DFT results

[PET-OMat-S (machine-learned potential)] SnSi4C5 [P3m1], neutral C-on-Si antisite (site 2 of 4), 40-atom cell, from the pure elements: ΔEf = 4.3 eV
[SevenNet-l3i5 (machine-learned potential)] NbSiC2 [P63mc]: lowest optical phonon frequency at Γ (imaginary shown as negative) = 74.98 1/cm
[DFT (r2SCAN)] FePdSi2 [P21], (001) surface, 4.7 Å film (remark: doubtful): theoretical VBM–CBM gap = 0.3 eV
[PBEsol+D3(BJ)] BiSb [R3m]: average volume per atom = 31 Å^3/atom
[DFT (LDA)] WSiC2 [P3m1], (11-20) slab, 7.7-Å-thick slab (remark: doubtful: it includes the strain energy of another functional's geometry): specific surface energy = 2.5 J m-2
[DFT (PBEsol)] ordered NiGe0.5Si0.5 [P2_1/m], (010) slab, 6.8-Å-thick slab: work function Φ = 4.7 eV
[DFT (PBEsol)] GeSi3C3Sn [Cm]: B0 = 150 GPa
[SevenNet-0 (machine-learned potential)] SnSi2Ge3 [I-4m2]: elastic modulus C44 = 18.43 GPa
[hybrid DFT (HSE06)] NaSbSSe [R3m], neutral hydrogen interstitial defect, 28 atoms per supercell (remark: doubtful): net magnetic moment of the simulation cell (spin only) = 1 μB
[DFT (PBEsol)] orthorhombic LaScO3 [Pnma], (100) slab, 5.8-Å-thick slab: E_vac − E_VBM = 5.4 eV
[BLYP] ordered PdSi0.5Ge0.5 [Pmc2_1]: electronic density of states near the Fermi level (within about 0.2 eV) = 0.242 states/eV per atom
[DFT (LDA)] SnO2, slab model of the (100) surface, around 7 Å in thickness: theoretical minimum vertical band gap = 1.542 eV
[LDA (VWN)] MoCo, slab model of the (101) surface, approximately 8 Å thick, {111} in cubic notation, with rhodium replacing the outermost cobalt: electronic density of states near the Fermi level (within about 0.2 eV) = 1.100 states/eV per atom
[PBE+D3(BJ)] CdGa2GeN4 [I-4], neutral germanium on the cadmium site, 32 atoms per supercell (remark: doubtful): net magnetic moment of the simulation cell (spin only) = 0.222 μB, largest single-site spin moment (m_max) = 0.088 μB
[HSE06+D3(BJ)-ATM] baddeleyite TiO2, (001) slab, 5.0-Å-thick slab: theoretical VBM–CBM gap = 4.4 eV [experiment: bulk TiO2 (phase not stated): band gap = 3.0 eV (298 K)]
[DFT (LDA)] WSeTe [P63mc], sheet, 2 layers (remark: doubtful): electron affinity (EA) = 3.6 eV
[PET-OMAD-S (machine-learned potential)] ordered Ta0.5Nb0.5C [P4/mmm]: B0 = 290 GPa
[DFT (PBEsol)] HfNb3O8 [Pmmm]: ρ = 6.822 g/cm³, mean nearest-neighbour distance = 2.026 Å, cell parameter a = 3.004 Å, cell length b = 6.851 Å, c = 6.922 Å, Nb–neighbour distance averaged over the 6 closest atoms = 2.050 Å
[DFT (PBEsol)] Rh2O3(II)-type In2O3: average volume per atom = 12 Å^3/atom [experiment: In2O3 (R-3c): volume = 12.61 Å³/atom (diffraction)]
[DFT (r2SCAN)] ordered CdSe0.75S0.25 [P-43m]: E_f = -0.8 eV atom⁻¹
[MACE-MPA-0 (machine-learned potential)] K2AlBZrO6 [R3m] (remark: doubtful: the cell and its end members may not have kept one structure): enthalpy of mixing ΔH_mix from the R-3m end members K2B2ZrO6 and K2Al2ZrO6 = 32.00 meV atom⁻¹
[DFT (PBE)] Cu2Sb-type MnAlGe [P4/nmm], (001) slab, 5.8-Å-thick slab (remark: doubtful: it includes the strain energy of another functional's geometry): specific surface energy = 1.2 J m-2
[HSE06@PBE] Li2PtF6 [P4_2/mnm], (001) slab, 4.6-Å-thick slab: theoretical minimum vertical band gap = 4.673 eV
[hybrid DFT (HSE06)] ordered Cd0.5Zn0.5Te [I-42d], (110) slab, 4.4-Å-thick slab: theoretical minimum vertical band gap = 2.977 eV
[LDA (VWN)] TlIn [R-3m]: electronic density of states near the Fermi level (within about 0.2 eV) = 0.509 states/eV per atom, average Fermi velocity = 11.23 10⁵ m/s
[DFT (PBEsol)] InGa2Al3N6 [Cm]: theoretical largest Eg near the Fermi energy = 1.951 eV, theoretical energy separation between the highest filled and lowest empty states = 1.951 eV
[DFT (PBEsol)] rutile CoF2, (001) slab, 8.0-Å-thick slab: largest single-site spin moment (m_max) = 2.653 μB
[MACE-MPA-0 (machine-learned potential)] CoRu [Cmcm]: average volume per atom = 12 Å^3/atom
[revPBE] TaSi2, slab model of the (0001) surface, about 9 Å thick, with aluminum in place of the outermost silicon: theoretical VBM–CBM gap = 0.0 eV
[DFT (PBE)] RuCoNi2Si8 [P2/m], aluminum-for-nickel substitution (site 2 of 2), sublattice concentration 1/4: cell parameter a = 6.811 Å, cell length b = 3.929 Å, c = 6.712 Å, average distance from the dopant site to its 8 nearest neighbors = 2.536 Å, volume change per atom = 3.815 %
[r2SCAN+D3(BJ)] Bi3SbSeTe5 [P1]: theoretical largest Eg near the Fermi energy = 0.307 eV, theoretical energy separation between the highest filled and lowest empty states = 0.307 eV
[PET-OMat-S (machine-learned potential)] MgScAlO4 [R3m], titanium-for-aluminum substitution, at a (0001) biaxial strain of +0.5% (ordered structure's axes), site fraction 1/4: ΔE_sub = 0.7 eV